DFT results

rocksalt BrCs by TASK -> calculated energy band gap 7.60 eV; vs expt.: BrCs (Pm-3m): band gap 7.3 eV
AgCu2SbTe4 (I-42m), +0.75% biaxial strain in the (110) plane by vdW-DF-cx -> calculated energy band gap 0.00 eV
Hf2TiS5Se (Cm) by PET-OMAD-S+D3(BJ) (machine-learned potential) -> V/N 19.5 A^3/atom
NbW3S8 (R-3m) by SevenNet-0 (machine-learned potential) (remark: doubtful: it includes the strain energy of another functional's geometry) -> formation enthalpy -0.84 eV atom⁻¹
MgSnSiO5 (Cc) by PBEsol -> ε(0) 8.6
AuMg2Sc (F-43m) by AM05+SOC -> density of electronic states g(E) within roughly 0.2 eV on either side of the Fermi level 0.499 states/eV per atom, Fermi-surface average of v_F 3.444 10⁵ m/s
Cu2SeSnTe3Zn (Cm), (001) in-plane biaxial strain of +1% by r2SCAN (remark: without LO-TO splitting) -> top zone-centre optical mode 200 1/cm
Cu2ZnSnSe2Te2 (Fmm2) by r2SCAN -> density of electronic states g(E) within roughly 0.2 eV on either side of the Fermi level 0.079 states/eV per atom